{"formula": "Ga2Ru2YB", "sg": "P4/mmm, #123", "xc": "DFT-r2SCAN", "ρ(300 K) [μΩ·cm]": 25.3}
{"formula": "B2 OsTi", "xc": "DFT-r2SCAN", "ρ(300 K) [μΩ·cm]": 4.2}
{"formula": "Ru2MoSc", "sg": "Fm-3m, #225", "xc": "DFT-r2SCAN", "ρ(300 K) [μΩ·cm]": 60.1}
{"formula": "PbTiS2", "sg": "R-3m", "xc": "DFT-PBEsol", "ρ(300 K) [μΩ·cm]": 28.1}
{"formula": "In2Mg3B2", "sg": "P-6m2, #187", "xc": "DFT-PBEsol", "ρ(300 K) [μΩ·cm]": 9.3}
{"formula": "SrNiSi3", "sg": "I4mm", "xc": "DFT-r2SCAN", "ρ(300 K) [μΩ·cm]": 19.9}
{"formula": "FeTi", "sg": "Pm-3m, #221", "xc": "DFT-r2SCAN", "ρ(300 K) [μΩ·cm]": 6.6, "experiment": "resistivity = 16.7 μΩ cm (CsCl type, 298 K, residual resistivity ratio 8)"}
{"formula": "InRhTe2", "sg": "P-3m1", "xc": "DFT-r2SCAN", "ρ(300 K) [μΩ·cm]": 39.1}
{"formula": "Na3Pt7B2", "sg": "R-3m", "xc": "DFT-r2SCAN", "ρ(300 K) [μΩ·cm]": 20.6}
{"formula": "Sc2TcAu", "sg": "P4/mmm", "xc": "DFT-r2SCAN", "ρ(300 K) [μΩ·cm]": 13.9}
{"formula": "Cu4KSe3", "sg": "P4/mmm, #123", "xc": "DFT-r2SCAN", "ρ(300 K) [μΩ·cm]": 84.5, "experiment": "resistivity = 180 μΩ cm (single crystal, 300 K, dc four-probe)"}
{"formula": "TlLi2", "sg": "Cmcm, #63", "xc": "DFT-PBEsol", "ρ(300 K) [μΩ·cm]": 18.0}
{"formula": "Ga4Ba", "sg": "I4/mmm, #139", "xc": "DFT-r2SCAN", "ρ(300 K) [μΩ·cm]": 21.6}
{"formula": "A15 V3Ir", "sg": "Pm-3n", "xc": "DFT-PBEsol", "ρ(300 K) [μΩ·cm]": 24.2}
{"formula": "carrollite (copper cobalt sulfide)", "xc": "DFT-PBEsol", "ρ(300 K) [μΩ·cm]": 145.0, "experiment": "resistivity = 400 μΩ cm (295 K, room-temperature literature value)"}
{"formula": "Ga2PdCa", "sg": "Cmcm, #63", "xc": "DFT-r2SCAN", "ρ(300 K) [μΩ·cm]": 23.4}
{"formula": "Be3Pt4", "sg": "I4/mmm, #139", "xc": "DFT-r2SCAN", "ρ(300 K) [μΩ·cm]": 6.9}
{"formula": "Zr2Ag", "sg": "I4/mmm", "xc": "DFT-r2SCAN", "ρ(300 K) [μΩ·cm]": 26.6}
{"formula": "KCu2S2", "sg": "P-3m1", "xc": "DFT-PBEsol", "ρ(300 K) [μΩ·cm]": 39.4}
{"formula": "Os2TiHf", "sg": "P4/mmm, #123", "xc": "DFT-PBEsol", "ρ(300 K) [μΩ·cm]": 4.0}
{"formula": "Ni2CaAs2", "sg": "I4/mmm, #139", "xc": "DFT-r2SCAN", "ρ(300 K) [μΩ·cm]": 25.4}
{"formula": "AgMg2Li", "sg": "P4/mmm, #123", "xc": "DFT-r2SCAN", "ρ(300 K) [μΩ·cm]": 5.8}
{"formula": "PdRuSc2", "sg": "Fm-3m, #225", "xc": "DFT-PBEsol", "ρ(300 K) [μΩ·cm]": 5.0}
{"formula": "Al2RuTc", "sg": "P4/nmm, #129", "xc": "DFT-r2SCAN", "ρ(300 K) [μΩ·cm]": 23.9}
{"formula": "Ti2Mg3B10", "sg": "P6/mmm, #191", "xc": "DFT-r2SCAN", "ρ(300 K) [μΩ·cm]": 8.6}
{"formula": "SnCd2Na2As", "sg": "P4mm, #99", "xc": "DFT-r2SCAN", "ρ(300 K) [μΩ·cm]": 31.4}
{"formula": "Sn2LaLi", "sg": "Cmcm, #63", "xc": "DFT-PBEsol", "ρ(300 K) [μΩ·cm]": 45.0}
{"formula": "Hg2Pd3", "sg": "I4/mmm, #139", "xc": "DFT-r2SCAN", "ρ(300 K) [μΩ·cm]": 3.4}
{"formula": "AlPtO2", "sg": "R-3m, #166", "xc": "DFT-PBEsol", "ρ(300 K) [μΩ·cm]": 4.6}
{"formula": "PtK2C6Sb2", "sg": "P-3m1, #164", "xc": "DFT-r2SCAN", "ρ(300 K) [μΩ·cm]": 24.0}
{"formula": "AlRh2Mg", "sg": "P4/mmm, #123", "xc": "DFT-r2SCAN", "ρ(300 K) [μΩ·cm]": 3.0}
{"formula": "Tc2MoGe", "sg": "Fm-3m, #225", "xc": "DFT-r2SCAN", "ρ(300 K) [μΩ·cm]": 43.3}